Calculated properties

HSEsol gives zinc-blende CdSe (110) in F-43m (film thickness 11.0 Å) a calculated band-gap energy of 2.00 eV. As measured, bulk CdSe (zincblende, F-43m) has a band gap of 1.7 eV (300 K).
PBE gives Ni2CuAl3 (010) in Cmmm (film thickness 18.4 Å) a calculated band-gap energy of 0.00 eV.
vdW-DF predicts that LuYO3 in P2/m has a calculated band-gap energy of 4.33 eV.
PBEsol predicts that a sheet of 10H-PbI2 in P3m1 (3 layers) has a calculated band-gap energy of 2.28 eV. Measurements on PbI2 (R-3m) find a band gap of 2.98 eV (film, 1 layer, scanning tunnelling spectroscopy).
PBEsol predicts that MgCdZn2S4 in P3m1 has a calculated band-gap energy of 1.60 eV.
PBE gives Sc2GaN3 (10-10) in P-3m1 (film thickness 8.1 Å) a calculated band-gap energy of 0.80 eV.
PBEsol predicts that LaY in P63/mmc has a calculated band-gap energy of 0.00 eV. Measurements on LaY (phase not stated) find a band gap of 0 eV (a metal, no gap).
HSE06@PBE gives ZnTa2O6 in C2 a calculated band-gap energy of 5.82 eV. As measured, ZnTa2O6 (Pbcn) has a band gap of 4.36 eV.
MS2 gives Ba2FeTaO6 in P4/mmm (remark: not the ground state) a calculated band-gap energy of 0.00 eV.
PBE gives a two-dimensional crystal of Cd2MgZnCl8 a calculated band-gap energy of 4.09 eV.
LDA gives CsK3Se6 in Cm a calculated band-gap energy of 0.72 eV.
HSE06@PBE gives Rb2Sn4Cl5Br5 in Cm a calculated band-gap energy of 3.68 eV.
HSE06@PBE gives SnSiO4 (100) in P21 (film thickness 9.3 Å) a calculated band-gap energy of 4.25 eV.
HSEsol gives a thin (11-20)-oriented layer of LuScSbBi (~9 Å thick, outermost Bi replaced by As) a calculated band-gap energy of 0.55 eV.
PBE0@PBE predicts that BPS4 (100) in I-4 (film thickness 5.3 Å) has a calculated band-gap energy of 4.10 eV. Experiment gives bulk BPS4 (alloy, Ibam) a band gap of 3.3 eV (UV-vis-NIR spectroscopy).
LDA gives Hg2Zn2Se2TeS in R3m a calculated band-gap energy of 0.00 eV.
HSE06@PBE gives Al2InF9 in P-3m1 a calculated band-gap energy of 7.88 eV.
HSE06 gives BaSrTi2O6 in Fm-3m a calculated band-gap energy of 3.30 eV. As measured, Ba0.5Sr0.5TiO3 (alloy, Pm-3m) has an optical gap of 3.05 eV (film, spin-coated at 5500 rpm on Si, annealed at 850 C, Tauc plot from reflectance).
PBEsol gives RbKCl2 (110) in P4/mmm (film thickness 12.5 Å) a calculated band-gap energy of 4.98 eV.
LDA gives Mo2CoNi (110) in Pmmm (film thickness 4.3 Å) a calculated band-gap energy of 0.00 eV.
HSEsol gives Al2PAs (11-20) in R3m (film thickness 9.9 Å) a calculated band-gap energy of 1.51 eV.
HSE06@PBE predicts that the (10-10) face of zincite (ZnO) (film thickness 14.2 Å) has a calculated band-gap energy of 2.44 eV. Experiment gives bulk ZnO (P63mc) a band gap of 3.2 eV (300 K).
B3LYP gives ScAlGa2O6 in R3 a calculated band-gap energy of 5.86 eV.
PBE predicts that La2Ni3PdZn3Ge3 in P3m1 has a calculated band-gap energy of 0.00 eV.
r2SCAN predicts that Sc2MnS3 in Immm (remark: not the ground state) has a calculated band-gap energy of 0.00 eV.
PBE predicts that CuSn4AuBi4 (100) in C2 (film thickness 13.2 Å) has a calculated band-gap energy of 0.00 eV.
PBE gives SnO2 in I-42d a calculated band-gap energy of 2.26 eV. When SnO2 (P42/mnm) is measured, the band gap is 3.6 eV (bulk).
LDA predicts that a thin (010)-oriented layer of InSb (~9 Å thick, outermost Sb replaced by P) has a calculated band-gap energy of 0.00 eV.
HSE06@PBE gives a two-dimensional crystal of PbPTe3 in R-3 (1 layer thick) a calculated band-gap energy of 1.58 eV.
HSE06@PBE predicts that HfZrSe4 (010) in P21/m (film thickness 5.9 Å) has a calculated band-gap energy of 1.59 eV.
PBEsol0 gives MgZnSSe in I212121 a calculated band-gap energy of 3.90 eV.
HSE06@PBE predicts that Cd4S2TeSe in Pm has a calculated band-gap energy of 1.10 eV.